vdW-DF3-opt1 gives a neutral Si-on-Nb antisite in WNbGeSi$_3$ (P4mm, No. 99) (relative to the pure elements, supercell of 24 atoms) an E$_f$ of 4.27 eV.

HSE12 gives Nb$_2$Na$_2$Se$_3$S (P3m1, No. 156) a calculated largest energy gap near the Fermi level of 1.183 eV and a calculated highest occupied to lowest unoccupied eigenvalue gap of 1.183 eV.

PBEsol gives Al$_5$Mo (P6$_3$22, No. 182) a DOS near E$_F$ (about ±0.4 eV) of 0.203 states/eV per atom.

HISS predicts that TlKO$_2$ (R$\bar{3}$m, No. 166) has a calculated direct gap E$_g$,dir of 2.873 eV.

PBEsol predicts that Ba$_2$TeH$_2$ (I4/mmm, No. 139) has an average electron effective mass of 0.41 m₀.

r²SCAN predicts that a P substitutional on O in ferroelectric TaLiO$_3$ (1/24 substitution) has a calculated largest energy gap near the Fermi level of 1.196 eV and a calculated highest occupied to lowest unoccupied eigenvalue gap of 1.196 eV. Experimentally, undoped TaLiO3 (R3c) has a band gap of 4.7 eV.

r²SCAN gives a neutral vacant Ni site (site 5 of 7) in Ni$_{14}$PdCo (Amm2, No. 38) (48-site supercell) a DOS near E$_F$ (about ±0.4 eV) of 1.156 states/eV per atom, a DOS spin polarization near E$_F$ of -74.47 %, a total magnetization of the cell of 37.21 μ_B and a highest spin moment of any atom of 2.115 μ_B.

r2SCAN+D3(BJ)+SOC gives the (100) surface of Cu2GaAsSe4 (I-42m) (5.7 Å film) (remark: doubtful: it includes the strain energy of another functional's geometry) a surface energy σ of 0.62 J/m².

r2SCAN+D3(BJ) predicts that a sheet of HfZrSSe3 (Cm) (3 layers) has a calculated direct gap E$_g$,dir of 0.835 eV.

r²SCAN predicts that AgZr$_4$Hf (P4/mmm, No. 123) has a lattice parameter along the a axis of 3.193 angstrom and a cell parameter along the c axis of 12.99 angstrom.

r²SCAN gives Co3AlCu3 (Cm) a magnetic moment of 0.79 μB/atom.

LDA gives As substituting for Se (site 3 of 4) in CsTi5Se8 (C2/m) (1 in 16) (remark: doubtful: it includes the strain energy of another functional's geometry) a ΔE$_{sub}$ of 1.26 eV.

HSE12s gives the (10-11) surface of Nb10Ge7 (P-31m) (8.4 Å film) a calculated VBM–CBM gap of 0.00 eV.

SevenNet-l3i5 (machine-learned potential) predicts that SnPt$_3$Sc$_2$ (P$\bar{3}$m1, No. 164) has a lowest zone-center optical phonon frequency (negative if imaginary) of 17.65 cm^-1.

r²SCAN predicts that a scandium dopant on a titanium site in potassium titanium arsenide (K₂TiAs₂) (Ibam) (1 in every 6 substituted) has a lattice parameter along the a axis of 7.257 angstrom, a cell length b of 13.40 angstrom, a cell parameter along the c axis of 6.550 angstrom, an average of the 4 shortest interatomic distances from the doping site of 2.631 angstrom and a change in cell volume per atom of 1.374 %.

r²SCAN predicts that Pt$_2$Ni$_6$Zr (Immm, No. 71) has a volume per atom of 12.7 Å3/atom.

rVV10 gives a Sn substitutional on Sb (site 2 of 4) in Bi$_2$Sb$_4$Te$_9$ (P3m1, No. 156) (1/12 substitution) a ΔE$_{sub}$ of -0.12 eV.

PBEsol gives a neutral vacant Hf site in VHf$_2$Ba$_3$O$_9$ (P$\bar{3}$m1, No. 164) (relative to the pure elements, supercell of 30 atoms) an E$_f$ of 11.62 eV.

r²SCAN predicts that a (100) slab of AlNi$_2$Pt$_6$ (C2/m, No. 12) (film 8.1 angstroms in thickness) has a magnetic moment of 0.41 μB/atom.

r²SCAN gives a (100) slab of Ni$_2$NdP$_2$ (I4/mmm, No. 139) (film 3.9 angstroms in thickness) a DOS near E$_F$ (about ±0.2 eV) of 0.928 states/eV per atom, a DOS spin polarization near E$_F$ of 50.89 % and a highest spin moment of any atom of 3.422 μ_B.

LDA gives a (100) film of YTe$_2$ (thickness ≈ 11 Å, Se substituted for the outermost Te) (remark: doubtful) a DOS near E$_F$ (about ±0.2 eV) of 0.389 states/eV per atom.

r²SCAN gives La$_2$GeS$_5$ (Pbam, No. 55) a volume per atom of 21.9 Å3/atom. When La2GeS5 (P21/c) is measured, the volume is 23.47 Å³/atom (diffraction).

PBEsol gives a P substitutional on S (site 3 of 4) in Zn$_3$Cd$_4$S$_4$Se$_3$ (R3m, No. 160) (1/12 substitution) (remark: doubtful: it relaxed to a cell whose proportions differ from the given one's by over 8%) a total magnetization of the cell of 0.165 μ_B and a highest spin moment of any atom of 0.034 μ_B.

r²SCAN gives β-WSi$_2$ a lattice parameter along the a axis of 4.581 angstrom and a cell parameter along the c axis of 6.613 angstrom. Experiment gives WSi2 (P6222) a = 4.61, c = 6.415 Å (hexagonal C40, metastable phase).